formula; symmetry; case; experiment; functional; result
Ba4I2STe; P2/m, #10; -; -; r2SCAN; lowest Γ-point phonon frequency excluding acoustic modes (imaginary reported as negative) 45.16 cm⁻¹
intermetallic TaPd5; Cmmm, #65; +2.4% biaxial strain in the (010) plane; -; MACE-MPA-0 (machine-learned potential); lowest Γ-point phonon frequency excluding acoustic modes (imaginary reported as negative) 73.32 cm⁻¹
magnesium gallium nitride Mg3GaN; Pm-3m, #221; -; -; vdW-DF2; lowest Γ-point phonon frequency excluding acoustic modes (imaginary reported as negative) 148.1 cm⁻¹
GaBP2; P3m1; -; -; HSE06; lowest Γ-point phonon frequency excluding acoustic modes (imaginary reported as negative) 73.24 cm⁻¹
intermetallic Ba2AuCu; P4/mmm, #123; -; -; PBEsol; "lowest Γ-point phonon frequency excluding acoustic modes (imaginary reported as negative) 44.37 cm⁻¹; basal-plane ρ_e-ph at room temperature 27.52 micro-ohm cm; c-axis electron-phonon resistivity at room temperature 30.45 micro-ohm cm; EPC constant λ 0.644; electronic mean free path ℓ at room temperature 4.199 nm"
Sr2MgO2ClBr; I4mm; -; -; MACE-MPA-0 (machine-learned potential); lowest Γ-point phonon frequency excluding acoustic modes (imaginary reported as negative) 70.81 cm⁻¹
magnesium mercury zinc telluride MgHgZn2Te4; P-4m2, #115; on the lattice of CdHgZn2Te4; -; SevenNet-l3i5 (machine-learned potential); lowest Γ-point phonon frequency excluding acoustic modes (imaginary reported as negative) 28.30 cm⁻¹
BGa3N3P; P3m1, #156; -; -; PBEsol+D3(BJ)-ATM; lowest Γ-point phonon frequency excluding acoustic modes (imaginary reported as negative) 97.16 cm⁻¹
ordered Hf0.5Zr0.5O2; Pmn2_1, #31; +1.5% uniaxial strain along [100]; -; PBEsol; "lowest Γ-point phonon frequency excluding acoustic modes (imaginary reported as negative) 85.30 cm⁻¹; relative permittivity ε_r (electronic contribution, averaged over directions) 6.027; n_avg (long-wavelength limit, mean over directions) 2.455"
lanthanum yttrium lutetium oxide LaY2LuO6; P3m1, #156; -0.5% biaxial strain in the (0001) plane; -; PBEsol; "lowest Γ-point phonon frequency excluding acoustic modes (imaginary reported as negative) 67.49 cm⁻¹; relative permittivity ε_r (electronic contribution, averaged over directions) 4.663; n_avg (long-wavelength limit, mean over directions) 2.159; double refraction (n_e − n_o) -0.036"
rubidium gold copper selenide Rb2AuCuSe2; C2/m, #12; on the lattice of Rb2AuCuTe2; -; SOGGA11; lowest Γ-point phonon frequency excluding acoustic modes (imaginary reported as negative) 17.99 cm⁻¹
1T-Se2Sn; P-3m1, #164; +0.75% uniaxial strain along [1-100]; unstrained Se2Sn (P-3m1): thermal conductivity = 6.9 W/(m K) (single crystal, in the basal plane, 300 K, laser flash); r2SCAN+D3(BJ); "lowest Γ-point phonon frequency excluding acoustic modes (imaginary reported as negative) 122.4 cm⁻¹; Tr(κ_L)/3 at room temperature 6.847 W m-1 K-1; κ_ph(300 K) perpendicular to the c axis 9.425 W m-1 K-1; average lattice thermal conductivity of the isotopically pure crystal at room temperature 6.972 W m-1 K-1"
GaIn3PSb3; R3m, #160; at 1.5 GPa; -; PET-OMat-S (machine-learned potential); lowest Γ-point phonon frequency excluding acoustic modes (imaginary reported as negative) 24.31 cm⁻¹
Mo3Se4Te4W; P3m1, #156; -; -; SevenNet-l3i5+D3(BJ) (machine-learned potential); lowest Γ-point phonon frequency excluding acoustic modes (imaginary reported as negative) 10.38 cm⁻¹
intermetallic LiZrRhSn; F-43m, #216; -; -; PBEsol; "lowest Γ-point phonon frequency excluding acoustic modes (imaginary reported as negative) 172.0 cm⁻¹; relative permittivity ε_r (electronic contribution, averaged over directions) 17.94; n_avg (long-wavelength limit, mean over directions) 4.236; double refraction (n_e − n_o) 0.000"
ScIrCoGa; F-43m; -; -; r2SCAN; "lowest Γ-point phonon frequency excluding acoustic modes (imaginary reported as negative) 176.8 cm⁻¹; EPC constant λ 0.039; electronic mean free path ℓ at room temperature 58.68 nm"